DFT results

InAlN2 (space group P3m1) by GGA-PBEsol → conduction-band effective mass 0.14 m₀
fluorite-type LaH2, (001) in-plane biaxial strain of +2% by GGA-PBEsol → lowest zone-centre optic mode frequency (negative when imaginary) 817.7 cm⁻¹, basal-plane ρe-ph at 300 K 17.76 μΩ·cm, phonon resistivity ρph parallel to c at T = 300 K 15.52 μΩ·cm, electron-phonon interaction constant lambda 0.200, electron mean free path λ (300 K) 10.22 nm [experiment: unstrained LaH2 (Fm-3m): resistivity = 30 μΩ cm (295 K)]